We ran r2SCAN+rVV10 on rock-salt tin arsenide and found that its atomic volume is 23.4 Å^3/atom.

We ran r2SCAN+rVV10 on RuN3Cl2 (No. 12) and found that its atomic volume is 19.4 Å^3/atom.

We ran DFT (r2SCAN) on YSiHBrF3 (No. 10) and found that its atomic volume is 20.0 Å^3/atom.

We ran DFT (r2SCAN) on TlBaLaSi3O9 (P-1) and found that its atomic volume is 15.3 Å^3/atom.

When AlBeAgO3 (No. 156) is calculated with DFT (r2SCAN), the atomic volume is 9.6 Å^3/atom.

We ran r2SCAN+rVV10 on MgCd5As4 (Ibca) and found that its atomic volume is 25.1 Å^3/atom.

When YBe2(BO3)2(OH) (C2) is calculated with r2SCAN+rVV10, the atomic volume is 9.9 Å^3/atom.

When SiSeS (No. 88) is calculated with DFT (r2SCAN), the atomic volume is 41.2 Å^3/atom.

When Ag2LaCaO4 (No. 123) is calculated with DFT-PBEsol, the atomic volume is 14.1 Å^3/atom.

We ran DFT (r2SCAN) on Au14Cu30Na6Rb7 (No. 123) and found that its atomic volume is 18.7 Å^3/atom.

When GaCs3O3 (No. 12) is calculated with r2SCAN+U, the atomic volume is 23.4 Å^3/atom.

When inverse perovskite lithium barium fluoride is calculated with DFT (r2SCAN), the atomic volume is 12.6 Å^3/atom.

We ran r2SCAN+U on B8 manganese(II) oxide and found that its atomic volume is 11.0 Å^3/atom. In the lab, MnO (Fm-3m) shows a volume of 10.98 Å³/atom (diffraction).

We ran DFT-PBEsol on HfTe (P-6m2) and found that its atomic volume is 22.7 Å^3/atom.

When wurtzite gallium arsenide (No. 186) is calculated with r2SCANh, the atomic volume is 22.6 Å^3/atom. Experiment gives GaAs (F-43m) a volume of 22.59 Å³/atom (diffraction).

When AlMnF5 (No. 63) is calculated with r2SCAN+U, the atomic volume is 12.1 Å^3/atom. Experiment gives it a volume of 12.03 Å³/atom (diffraction).

When SnZn2Co (No. 136) is calculated with r2SCAN+rVV10, the atomic volume is 16.7 Å^3/atom.

When MnGe2O6 (No. 136) is calculated with hybrid DFT (HSE06), the atomic volume is 9.2 Å^3/atom.

We ran r2SCAN+rVV10 on BiGeTe3 (No. 148) and found that its atomic volume is 33.9 Å^3/atom.

When Bi2PTe3IBr2 (No. 157) is calculated with rev-vdW-DF2, the atomic volume is 33.9 Å^3/atom.

We ran DFT (r2SCAN) on Ta6O7 (No. 225) and found that its atomic volume is 12.0 Å^3/atom.

When Cu3TlS2 (No. 14) is calculated with DFT (r2SCAN), the atomic volume is 18.0 Å^3/atom.

We ran DFT (r2SCAN) on AlF3 (P6322) and found that its atomic volume is 9.7 Å^3/atom. When AlF3 (R-3c) is measured, the volume is 10.90 Å³/atom (diffraction).

We ran r2SCAN+rVV10 on InLiGe3 (No. 82) and found that its atomic volume is 21.7 Å^3/atom.